First-principles data

Formula  Symmetry  Theory  Calculated smallest valence-to-conduction band gap at the same k-point [eV]  experiment
zinc-blende BP  F4̄3m  TASK  3.579  BP (F-43m): smallest direct gap 4.25 eV (film, photo- and electroreflectance)